DFT results

- cubic V3Sb7 (space group Im-3m, no. 229), at the lattice parameters of Mo3Sb7: DFT-LDA density of electronic states g(E) within roughly 0.4 eV on either side of the Fermi level 0.917 states/eV per atom
- orthorhombic Mn2SeSO8 (space group Amm2, no. 38), spin-unpolarized: DFT (PBE) volume 12 Å^3/atom
- trigonal PbSi2C3 (space group P3m1, no. 156): r2SCAN meta-GGA volume 13 Å^3/atom
- ZrSeTe, sheet: DFT-LDA density of electronic states g(E) within roughly 0.2 eV on either side of the Fermi level 0.288 states/eV per atom
- orthorhombic Ta2O5 (ditantalum pentoxide) (space group Pmmn, no. 59), under biaxial strain of +1.2% in the (001) plane: WC theoretical band-gap energy 2.0 eV; vs experiment: Ta2O5 (phase not stated): band gap = 4.0 eV (n-type)
- cubic AuScAg2 (space group Fm-3m, no. 225): DFT (PBE) density of electronic states g(E) within roughly 0.2 eV on either side of the Fermi level 0.687 states/eV per atom, Fermi-surface average of vF 5.241 10⁵ m/s, elastic tensor component C11 92.21 GPa, elastic tensor component C12 104.3 GPa, elastic tensor component C44 61.05 GPa
- rhombohedral barium metatitanate (space group R3m, no. 160), under biaxial strain of +0.8% in the (0001) plane: rigid-ion Morse (force field) (remark: doubtful) volume 13 Å^3/atom; vs experiment: unstrained BaTiO3 (R3m): volume = 12.84 Å³/atom (diffraction)
- cubic LuIn3 (space group Pm-3m, no. 221): DFT (PBEsol) volume 23 Å^3/atom; vs experiment: volume = 23.59 Å³/atom (diffraction)
- rhombohedral Mg2TiGeO6 (space group R3, no. 146), under biaxial strain of +1.2% in the (0001) plane: DFT (PBEsol) strain energy 3.378 meV per atom, mean in-plane normal stress in the tension-positive convention 4.816 GPa
- cubic BaSrHfTiO6 (space group F-43m, no. 216), under biaxial strain of -2.25% in the (001) plane, other dimensions fixed: mBJ theoretical smallest direct gap 3.715 eV
- triclinic ordered Si2.25Ge0.75N4 (space group P1, no. 1), under biaxial strain of -1% in the (100) plane: GFN1-xTB (tight binding) strain energy 2.287 meV per atom, mean in-plane normal stress in the tension-positive convention -3.136 GPa
- trigonal AgAlS2 (silver thioaluminate) (space group P3m1, no. 156), uniaxially strained by +2% along [1-100], zero transverse strain: DFT (PBEsol) static relative permittivity 23